monoclinic CoNi₃Pt₂ in C2/m was studied in r²SCAN, where its average volume per atom equals 13 Å³ per atom. SrLaMgPN4 in I-4 was studied in HSE, where its average volume per atom equals 14 Å³ per atom. tetragonal Ba₂Ti₄O₇N in I4/mmm was studied in r²SCAN, where its average volume per atom equals 13 Å³ per atom. trigonal Ni₅Pt₃ in P3m1 was studied in r²SCAN, where its average volume per atom equals 13 Å³ per atom. Within r²SCAN, orthorhombic Mo₆Cu₃Zn₂Al₁₃ in Pmmm is found to have an average volume per atom of 14 Å³ per atom. rhombohedral AlH₃SiCO₃ in R3̄ was studied in r²SCAN+D4, where its average volume per atom equals 10 Å³ per atom. When Li2GeO3 (Cmc21) is measured, the volume is 10.66 Å³/atom (diffraction). monoclinic Li₂GeO₃ in C2/c was studied in r²SCAN, where its average volume per atom equals 8 Å³ per atom. Within r²SCAN, tetragonal Zn₂PtO₄ in P4₁22 is found to have an average volume per atom of 11 Å³ per atom.